Q: What does r2SCAN give for Sn2Cd3Se2Te3 in R-3m (on the lattice of Sn2Ge3Se2Te3)?
A: The theoretical band gap is 0.00 eV.

Task: estimate the GFN1-xTB (tight binding) result for Nb₂PtS₄Se₂ in C2/m (+2.4% biaxial strain parallel to (010), zero out-of-plane strain).
Answer: theoretical band gap 0.00 eV

Q: What does PBEsol0 give for SnCuLa₃Se₇ in P6₃ (+1% biaxial strain parallel to (0001))?
A: The theoretical band gap is 2.94 eV.

Q: What does LDA give for WC in Fm-3m?
A: The theoretical band gap is 0.00 eV.
In experiments on it, the band gap is 0 eV (cubic, a metal, no gap).

Task: estimate the HSE06 result for PdHf₂P in Cmcm.
Answer: theoretical band gap 0.00 eV

Task: estimate the HSE06 result for BePb₃S₂Se₂ in R3m.
Answer: theoretical band gap 0.00 eV

Task: estimate the r2SCAN result for Cu₄Rh₅ in I4/mmm (constrained to the Rh₅Pt₄ lattice).
Answer: theoretical band gap 0.00 eV

Q: What does GW (G0W0 from HSE06) give for CuSrSeF in P4/nmm?
A: The theoretical band gap is 2.56 eV.
As measured, CuSrSeF (P4/nmm) has a band gap of 2.8 eV (film, UV-vis-NIR optical transmission).

Task: estimate the vdW-DF2 result for KNbO3 in Amm2 (at 10 GPa).
Answer: theoretical band gap 1.68 eV

Task: estimate the M06-SX result for ordered W₀.₂₅Mo₀.₇₅Se₂ in P-6m2 (-3% biaxial strain parallel to (0001), zero out-of-plane strain).
Answer: theoretical band gap 1.56 eV

Q: What does DD-r²SCANH give for CdClI in Cm (Cm ordering, 50% unlike pairs)?
A: The theoretical band gap is 3.80 eV.

Task: estimate the B1WC result for SNF3 in Pnma.
Answer: theoretical band gap 5.94 eV

Q: What does r²SCAN+D3(BJ) give for SiCl₃At in Pmn2₁?
A: The theoretical band gap is 4.00 eV.

Q: What does PBEsol give for Ba2SbVN4 in P4mm?
A: The theoretical band gap is 0.00 eV.

Task: estimate the r2SCAN result for VCo4Ge6 in I-42m.
Answer: theoretical band gap 0.00 eV

Task: estimate the HSE06 result for Zr₂Te in Cmcm (+3% biaxial strain parallel to (010), zero out-of-plane strain).
Answer: theoretical band gap 0.00 eV

Q: What does PBEsol+DMFT give for A15 AlNb₃ in Pm-3n (at 3 GPa)?
A: The theoretical band gap is 0.00 eV.
Experiment gives AlNb3 (Pm-3n) at ambient pressure a band gap of 0 eV (a metal, no gap).

Task: estimate the r2SCAN result for ordered InP₀.₅As₀.₅ in P3m1.
Answer: theoretical band gap 0.00 eV

Task: estimate the HSE06 result for Ag2ZnSiSSe3 in Cm (-2.4% biaxial strain in the (001) plane).
Answer: theoretical band gap 2.00 eV

Q: What does revPBE0 give for ScB₃N₄ in Cm?
A: The theoretical band gap is 3.16 eV.

Task: estimate the HSE06 result for ordered PbS₀.₆₂₅Se₀.₁₂₅Te₀.₂₅ in P2/m (+4.5% axial strain in the [001] direction).
Answer: theoretical band gap 0.35 eV

Task: estimate the HSEsol result for ZnNaRbS₂ in C2/c.
Answer: theoretical band gap 3.28 eV

Q: What does DD-r²SCANH give for C₈H₇BrS₂ in P-1?
A: The theoretical band gap is 3.35 eV.

Q: What does r2SCAN give for Ta3Pt2 in I4/mmm (on the lattice of Ta3Au2)?
A: The theoretical band gap is 0.00 eV.

Task: estimate the r2SCAN result for Al₇Co₅ in Amm2 (sheared by +3% between the [100] and [010] axes).
Answer: theoretical band gap 0.00 eV

Task: estimate the HSE03 result for Al₃RhMg₂ in R-3m.
Answer: theoretical band gap 0.00 eV

Task: estimate the LDA result for BiAuAs in P2₁3.
Answer: theoretical band gap 0.00 eV

Task: estimate the HSE06 result for Ca4Mg2As2BiSb in Cm.
Answer: theoretical band gap 1.56 eV

Task: estimate the rSCAN result for Ta3MoSi2 in Fmm2.
Answer: theoretical band gap 0.00 eV

Task: estimate the GW (G0W0 from HSE06) result for zinc-blende CdSe in F-43m (+2.4% biaxial strain in the (110) plane).
Answer: theoretical band gap 1.62 eV
In the lab, unstrained CdSe (sphalerite, F-43m) shows a band gap of 1.7 eV (300 K, direct).

Task: estimate the rVV10 result for B20 CoGe in P213 (+1.5% biaxial strain in the (111) plane, other dimensions held).
Answer: theoretical band gap 0.00 eV
Experiment gives unstrained CoGe (P213) a band gap of 0 eV (metallic, no gap).

Q: What does PBEsol give for Zr6AuBi2 in P-62m?
A: The theoretical band gap is 0.00 eV.